Computed values

DFT-PBEsol gives HfZr (No. 164) a density of 10.15 g/cm3, a nearest-neighbor distance averaged over all atoms of 3.105 Å, a lattice parameter a of 3.174 Å, a length of lattice vector c of 10.11 Å and an average distance from the Hf site to its 12 nearest neighbors of 3.139 Å.

DFT-PBEsol predicts that Ta2MoCo9 (R-3m) (-0.8% uniaxial strain along [0001]) has a mean ε_trans of 0.196 %.

LAK predicts that η-Zr4Ru2N (at 16 GPa) has a V/N of 16.2 Å³/atom.

DFT-PBE predicts that HfNiSi2 (No. 31) has a density of states N(E) averaged over approximately EF ± 0.2 eV of 0.282 states/eV per atom.

mBJ gives AlGaS3 (No. 161) a calculated Eg^dir of 2.519 eV.

DFT (LDA) gives MoReTe4 (No. 187) (at 1 GPa) a total magnetic moment per atom of 0.07 μB per atom.

DFT-PBE gives Ti2Si2MoC5 (R3m) a lattice parameter a of 3.188 Å, a length of lattice vector c of 41.04 Å, a density of 4.247 g/cm3, a nearest-neighbor distance averaged over all atoms of 1.952 Å, a shortest Si nearest-neighbour distance of 1.880 Å and a maximum first-shell bond length around silicon of 1.944 Å.

PET-MAD-S 1.6+D3(BJ) (machine-learned potential) gives BiSbSe3 (No. 160) a G_VRH of 20.93 GPa, an E_Hill of 52.74 GPa, an elastic stiffness c11 of 75.75 GPa, an elastic stiffness c12 of 22.38 GPa, an elastic stiffness c13 of 23.28 GPa and an elastic stiffness c33 of 47.50 GPa.

Experiment gives unstrained SiO2 (quartz, P3121) a band gap of 9.0 eV (approximate). revPBE predicts that SiO2 (No. 141) (+3% biaxial strain in the (100) plane) has a calculated band-gap energy of 5.19 eV.

DFT-r2SCAN gives Be3CdS3Se (No. 160) (remark: without LO-TO splitting) an ω_max(Γ) of 623 1/cm.

DFT-PBEsol predicts that CrNb2CN2 (No. 71) (+3.6% biaxial strain in the (001) plane, other dimensions held) has a density of states N(E) averaged over approximately EF ± 0.2 eV of 0.563 states/eV per atom, a spin polarisation near the Fermi level of 22.53 %, a largest atomic spin magnetic moment of 2.089 μ_B, an E_strained − E_unstrained of 54.03 meV atom⁻¹ and an avg. in-plane stress (+ = tension) of 21.98 GPa.

PET-MAD-S 1.6 (machine-learned potential) predicts that half-Heusler HfPtGe has an E_form of -1.06 eV per atom.

DFT-PBEsol gives HfWO4 (No. 65) (-1% uniaxial strain along [001]) a density of states N(E) averaged over approximately EF ± 0.2 eV of 0.704 states/eV per atom.

Measurements on FeCO3 (R-3c) find a volume of 9.76 Å³/atom (diffraction). DFT-PBEsol gives siderite (FeCO3) a V/N of 9.4 Å³/atom.

DFT-PBE predicts that Mg2SnTiO6 (No. 123) has a V/N of 12.2 Å³/atom.

MACE-MPA-0 (machine-learned potential) gives Ta2NbVC3 (R3m) a V/N of 11.8 Å³/atom.

DFT (LDA) predicts that WTaSe3Te (No. 156) (-2.4% uniaxial strain along [11-20]) has a V/N of 21.0 Å³/atom.

As measured, Ga4PAs3 (alloy, F-43m) has a band gap of 1.72 eV (film, photoluminescence). DFT-PBE gives Ga4PAs3 (P3m1) a calculated Eg^dir of 0.421 eV.

Measurements on Mo (Im-3m) at ambient pressure find a volume of 15.58 Å³/atom (diffraction). DFT-r2SCAN predicts that body-centered cubic Mo (at 4 GPa) has a V/N of 15.4 Å³/atom.

DFT (LDA) predicts that ZrNb7N8 (No. 12) (remark: doubtful: it includes the strain energy of another functional's geometry) has an E_form of -1.73 eV per atom.

RPBE predicts that TiCoNiSi6 (No. 156) (at 2.5 GPa) has a calculated band-gap energy of 0.00 eV.

In experiments on InTe (I4/mcm), the formation enthalpy is -17.2 kcal/mol (298 K). DFT-PBE predicts that InTe (No. 160) (remark: doubtful: it includes the strain energy of another functional's geometry) has an E_form of -0.33 eV per atom.

Experimentally, unstrained TlCl (CsCl structure, Pm-3m) has an electron mass of 0.56 m_e (polaron mass, R point). DFT-PBE predicts that TlCl (No. 63) (+1% biaxial strain in the (100) plane, other dimensions held) (remark: doubtful) has a CBM effective mass of 0.30 m0.

PET-MAD-S 1.6 (machine-learned potential) gives TaSF2 (No. 123) (+1% biaxial strain in the (001) plane) a V/N of 19.7 Å³/atom.